NbN [Fm-3m] by DFT-LDA (remark: doubtful: the cell's symmetry or starting geometry may have kept it from a lower structure) → near-Fermi-level density of states (DOS, window half-width ≈ 0.2 eV) 0.477 states/eV per atom, average v_F 8.622 10⁵ m/s, Voigt–Reuss–Hill shear modulus 145.4 GPa, Hill Young's modulus E_H 381.7 GPa, stiffness matrix element C11 736.2 GPa, stiffness matrix element C12 141.3 GPa [lab value: shear modulus 165 GPa (Voigt average of elastic constants measured by neutron scattering), Young's modulus 400 GPa (sound velocity), C11 608 GPa (295 K, neutron scattering), C12 134 GPa (295 K, neutron scattering)]